Simulation summary

compound  space group  system  experimental value  method  remark  result
(110)-oriented L10-ordered MnGa surface  -  t_film = 9.6 Å  -  PBE+rVV10L  -  calculated E_gap 0.00 eV
ordered Ge0.25Sn0.75O2  Immm  P replacing O (site 3 of 3), 1/16 substitution  -  SevenNet-l3i5 (machine-learned potential)  -  substitution energy 5.06 eV
rock-salt vanadium(II) oxide  -  -  a = 4.081 Å (rock salt), density = 5.758 g/cm³ (rock-salt, 287 K)  LDA  -  cell length a 4.091 Å; mass per unit volume 6.493 g/cm³; average nearest-neighbor distance ⟨d_NN⟩ 2.046 Å; mean bond length at the O site for 6-fold coordination 2.046 Å
(001)-oriented α-cristobalite silicon(IV) oxide surface  -  t_film = 5.2 Å  SiO2 (amorphous): ionisation energy = 9.4 eV  GGA-PBE  -  VBM depth below vacuum 7.90 eV
Fe2PCl  -  Si replacing P in a sheet, doped with 11.1% silicon  -  GGA-PBEsol  -  thickness between the outermost atoms 3.223 Å; ⟨d⟩ from the doped site to its 4 NNs 2.296 Å; relative change in area per atom 0.166 %
Y4ZnP4O  P-43m  F replacing O, 1/4 substitution  -  GGA-PBEsol  -  cell length a 5.840 Å; ⟨d⟩ from the doped site to its 4 NNs 2.324 Å; lattice volume change on a per-atom basis -0.229 %
(11-20)-oriented AgHf2N3 surface  R-3m  t_film = 4.9 Å  -  GGA-PBEsol  -  average nearest-neighbor distance ⟨d_NN⟩ 2.060 Å; slab thickness d between the centres of the outermost atoms 3.286 Å; shortest interatomic distance d_min 2.007 Å
Y3AlO6  R3  Co replacing Al, 1/4 substitution  -  GGA-PBEsol  -  cell length a 5.532 Å; cell parameter along the c axis 14.25 Å; ⟨d⟩ from the doped site to its 6 NNs 2.035 Å; lattice volume change on a per-atom basis 0.986 %
TaWS2Se2  P3m1  N replacing S (next to 3 Ta), 1/8 substitution  -  MACE-MPA-0 (machine-learned potential)  doubtful: it includes the strain energy of another functional's geometry  substitution energy 0.66 eV
Si4GeC3  P3m1  -  -  GGA-PBEsol  -  DOS near E_F (about ±0.4 eV) 0.223 states/eV per atom
(100)-oriented perovskite barium zirconium trisulfide surface  Pnma  t_film = 3.5 Å  -  GGA-PBEsol  -  surface energy γ 0.91 J m⁻²
zinc-blende CdTe  F-43m  (110) surface, 11.4 Å film  ionisation energy = 5.78 eV ((110) face)  GGA-PBEsol  -  VBM depth below vacuum 5.24 eV
Lu2TaNbO8  Immm  -  -  r²SCAN  -  harmonic mean of the directional hole effective masses 2.330 m_0
Sn2Pb5GeTe2Se6  Cm  -  -  rVV10  doubtful: the cell and its end members may not have kept one structure  alloy formation enthalpy from the Pm parent compounds SnGe3TeSe3 and SnPb3TeSe3 30.69 meV per atom
V3MoO6  R3  -  -  r²SCAN  doubtful  ΔE_f -2.46 eV atom⁻¹
(001)-oriented calcium molybdenum oxide surface  I4_1/a  t_film = 8.3 Å  -  r²SCAN  -  VBM depth below vacuum 7.76 eV
PbZnSe2  R3m  -  -  MS2  doubtful: it includes the strain energy of another functional's geometry  ΔE_f -0.37 eV atom⁻¹
CaFeCoAs2  I-4m2  (100) surface, 7.8 Å film  -  GGA-PBE  doubtful  surface energy γ 1.25 J m⁻²
1T-tantalum disulphide  P-3m1  freestanding sheet, N = 2 layers  -  PBE+D3(BJ)  -  average nearest-neighbor distance ⟨d_NN⟩ 2.467 Å; thickness between the outermost atoms 8.880 Å; average interlayer distance d 5.788 Å
WSSe  P3m1  P substituting for Se (site 1 of 4), 1 in 12  -  PBE+D3(BJ)  -  substitution energy 1.08 eV
yttrium oxide chloride  P4/nmm  S replacing Cl, -1.5% (001) epitaxial strain, dopant fraction 1/8  -  GGA-PBEsol  -  total spin magnetic moment of the cell 1 μB; largest single-site spin moment (m_max) 0.417 μB
SnF2  P41212  (001) surface, 10.6 Å film  -  LDA  -  calculated E_gap 3.12 eV
ordered Sb2Se1.5Te1.5  P-1  neutral Se vacancy (3-fold site), relative to the pure elements, supercell of 30 atoms  -  PBE+D3(BJ)  -  formation energy 1.65 eV
(10-10)-oriented zinc monoxide surface  -  t_film = 5.6 Å  -  GGA-PBEsol  -  surface energy γ 0.92 J m⁻²
WGe2SiO8  Immm  N replacing O (next to 2 Ge and 1 W), doped with 6.25% nitrogen  -  GGA-PBE  -  DOS near E_F (about ±0.4 eV) 0.214 states/eV per atom
ordered GaSb0.25As0.75  P-43m  -  -  GGA-PBEsol  -  maximum zone-centre vibrational frequency of the computational cell 249.8 1/cm; alloy formation enthalpy from the F-43m parent compounds GaAs and GaSb 25.09 meV per atom
NaH2AlCO5  Imma  neutral F interstitial, 40-atom supercell  -  LDA  -  greatest distance moved by any host atom 0.642 Å
Na2PdC2  P-3m1  -  -  PET-MAD-S 1.6+D3(BJ) (machine-learned potential)  -  ΔE_f -0.04 eV atom⁻¹
FeCoO4  P2/m  -  -  PBE+D3(BJ)  -  ΔE_f -1.02 eV atom⁻¹
WMoS3Te  P3m1  neutral S-on-Mo antisite defect, relative to the pure elements, supercell of 24 atoms  -  PET-OMat-S+D3(BJ) (machine-learned potential)  -  formation energy 5.70 eV
TaWSi4  Cmmm  (010) surface, 15.9 Å film  -  revPBE  -  DOS near E_F (about ±0.2 eV) 0.350 states/eV per atom
Pb6S5Se  P-3m1  (10-10) surface, 10.9 Å film  -  GGA-PBEsol  -  calculated minimum direct band gap 0.739 eV